Computed values

According to HSEsol, the cesium chromium telluride CsCrTe2 (R-3m) has a computed band gap of 0.8 eV.

According to HSE, Au5Ag6Cu (Immm) has a computed band gap of 0.0 eV.

At the HSE level, the (11-20) facet of praseodymium aluminum hydride PrAlH6 (R-3m) (film 6.3 angstroms in thickness) shows a computed band gap of 3.4 eV.

According to GGA-PBEsol, Zr2AuAl2 intermetallic (P4/mbm) has a computed band gap of 0.0 eV.

At the PBEsol+DMFT level, the hafnium tantalum niobium oxide Hf9TaNb2O3 (P-3m1) shows a computed band gap of 0.0 eV.

At the HISS level, the (100) facet of ordered Sc0.2In0.6Ga0.2N (Imm2) (film 6.9 angstroms in thickness) (remark: doubtful: the cells may differ in a second way, such as a distortion that only some of them made, so their differences needn't come from the stated change) shows a computed band gap of 1.8 eV.

According to HSE, the (100) facet of potassium gold chloride KAuCl2 (C2/m) (film 4.1 angstroms in thickness) has a computed band gap of 5.2 eV.

At the HSE12s level, AuAg4 intermetallic (R-3m) shows a computed band gap of 0.0 eV.

At the HSE level, the (100) surface of Al5AsSb4 (Imm2) (8.6 Å film) shows a computed band gap of 1.4 eV.

At the HSE12s level, KLiMnCl6 (P312) shows a computed band gap of 2.2 eV.

At the DFT-LDA level, the (001) facet of Sc3SeS2 (Immm) (film 22.2 angstroms in thickness) shows a computed band gap of 0.0 eV.

In experiments on In0.6Al0.4P (alloy, P63mc), the band gap is 2.23 eV (nanostructure, 300 K, photoluminescence). At the HSE level, ordered In0.6Al0.4P (Cm) shows a computed band gap of 2.2 eV.

At the HSE03 level, the (100) facet of ruthenium tungsten oxide RuWO5 (Pmma) (film 3.8 angstroms in thickness) shows a computed band gap of 0.0 eV.

According to HSE12s, the (110) facet of Ca5Pd4Ag intermetallic (P4/mmm) (film 9.9 angstroms in thickness) has a computed band gap of 0.0 eV.

According to HSE12s, the (110) facet of ordered W0.625Mo0.375 (P4/mmm) (film 4.4 angstroms in thickness) has a computed band gap of 0.0 eV.

According to r²SCAN, the yttrium zirconium arsenide YZrAs (P4/nmm) has a computed band gap of 0.0 eV.

According to HSE, the (10-10) facet of Au2In6Sn intermetallic (P-3m1) (film 12.1 angstroms in thickness) has a computed band gap of 0.0 eV.

At the DFT-LDA level, the (100) surface of NbSiSb (P4/nmm) (9.1 Å film) shows a computed band gap of 0.0 eV.

At the HISS+SOC level, a film with its surfaces parallel to the (10-10) planes of V2W intermetallic (t_film ≈ 11 Å, surface ∥ parent {211}_cubic, outermost V → Nb) shows a computed band gap of 0.0 eV.

At the HSE level, the (11-20) facet of strontium yttrium sulfide SrY2S3 (P-3m1) (film 5.9 angstroms in thickness) shows a computed band gap of 0.0 eV.

According to rev-vdW-DF2, BaCoSi2 (Pmmn) has a computed band gap of 0.0 eV.

According to HISS, the potassium europium palladium oxide KEuPdO3 (C2/m) has a computed band gap of 3.3 eV.

According to r2SCAN+SOC, BaYCuSe3 (P21/m) has a computed band gap of 0.9 eV.

At the r²SCAN level, ordered Hf0.25Zr0.75TiAs (Amm2) shows a computed band gap of 0.0 eV.

At the HSE level, B4AsP3 (P-43m) shows a computed band gap of 1.9 eV.

According to r²SCAN, Sr5Se4Te (I4/m) has a computed band gap of 2.5 eV.

According to HISS, CdZn3Se2Te2 (P3m1) has a computed band gap of 1.2 eV.

At the HSE12s level, the (100) facet of IrRh2Co4 intermetallic (C2/m) (film 4.2 angstroms in thickness) shows a computed band gap of 0.0 eV.

At the PBEsol+DMFT level, the (010) surface of Mn2TiS4 (Cm) (4.8 Å film) shows a computed band gap of 0.0 eV.

According to HSE03, Zr4Ni4LiAg intermetallic (P4/m) has a computed band gap of 0.0 eV.

According to N12, K4Cu2SbBi (Amm2) has a computed band gap of 0.8 eV.

At the HSE level, the (010) facet of ordered In0.8Al0.2P0.4As0.6 (Cm) (film 4.2 angstroms in thickness) shows a computed band gap of 2.4 eV.